| Compound | Space group | Case | Theory | Remark | Result | experiment |
|---|---|---|---|---|---|---|
| In4SbAs3 | Pm-3m | - | GGA-PBEsol | - | DOS within ~0.2 eV of EF 0.585 states/eV per atom | - |
| TaPd₅ | Cmmm, no. 65 | under biaxial strain of +2.4% in the (010) plane, other dimensions fixed | HSE12s+SOC | - | calculated electronic band gap 0.00 eV | - |
| Cd₂SiS₄ | I-42m, no. 121 | - | HSE | - | cell volume per atom 25.0 A^3/atom | - |
| CrIrAu₂ | P4/mmm, no. 123 | - | r²SCAN | - | cell volume per atom 15.7 A^3/atom | - |
| Rb₂AuCl | R-3m, no. 166 | - | GAM | - | θD from the mean sound velocity 121.6 K | - |
| HfRuTiSi₂ | I-4m2, no. 119 | - | GGA-PBEsol | - | bulk modulus 180 GPa | - |
| ScIn₃Te₆ | R3, no. 146 | - | r²SCAN+D3(BJ) | doubtful: the gap is so narrow that the bands may be inverted | average electron effective mass 0.22 m_e | - |
| monoclinic wolframite scandium niobate | - | under biaxial strain of +3% in the (001) plane, other dimensions fixed | r²SCAN0 | - | calculated electronic band gap 6.07 eV | unstrained ScNbO4 (monoclinic wolframite-type, P2/c): band gap 4.8 eV (powder, UV-vis diffuse reflectance) |